At the rev-vdW-DF2 level, CrVAs2Cl2 in P-6m2 (+0.5% uniaxial strain along [11-20]) shows a volume of 17.9 Å3/atom.

At the PBE level, BVSi2 in R3m (at 2 GPa) shows a volume of 12.3 Å3/atom.

According to PBEsol, PdNi3Si4 in Pm (-1% uniaxial strain along [001]) has a volume of 12.5 Å3/atom.

According to LDA, Ni3AlBi in P-6m2 has a volume of 14.7 Å3/atom.

At the PBEsol level, tetragonal Pb2CaTa3O9 in P4/mmm, #123 (+1% equibiaxial strain in (001)) shows a volume of 13.2 Å3/atom.

According to PBEsol, trigonal ZrTaC2 in P3m1, #156 has a volume of 11.8 Å3/atom.

At the MEAM (force field) level, wurtzite AlN in P63mc (-1.2% uniaxial strain along [0001]) shows a volume of 10.4 Å3/atom. As measured, unstrained AlN (P63mc) has a volume of 10.43 Å³/atom (diffraction).

According to PET-OMat-S (machine-learned potential), HfSnO4 in Cmmm (-2.25% biaxial strain in the (001) plane) has a volume of 12.3 Å3/atom.

According to PET-OMat-S+D3(BJ) (machine-learned potential), tetragonal Rb5PH2 in P4/mmm, #123 has a volume of 37.2 Å3/atom.

According to MACE-MPA-0 (machine-learned potential), rhombohedral MoSn3S8 in R-3m, #166 (-3.6% equibiaxial strain in (11-20)) has a volume of 22.2 Å3/atom.

According to rigid-ion Morse (force field), orthorhombic Ba2TiSnO6 in Pmm2, #25 (remark: doubtful) has a volume of 13.4 Å3/atom.

At the SevenNet-l3i5 (machine-learned potential) level, tetragonal Al2BiAs in P-4m2, #115 shows a volume of 28.9 Å3/atom.

At the CHGNet 0.3.0 (machine-learned potential) level, magnetite (ferrosoferric oxide) in Fd-3m, #227 (-2.4% strain applied along the [111] axis) (remark: not the ground state) shows a volume of 11.0 Å3/atom. In experiments on unstrained Fe3O4 (Fd-3m), the volume is 10.58 Å³/atom (diffraction).

At the r2SCAN level, WC-type hafnium monosulfide shows a volume of 17.2 Å3/atom.

According to r2SCAN, alpha-Bi2O3 in P21/c has a volume of 16.6 Å3/atom. When it is measured, the volume is 16.47 Å³/atom (diffraction).

According to r2SCAN, monoclinic PtCuAl5 in Cm, #8 has a volume of 15.1 Å3/atom.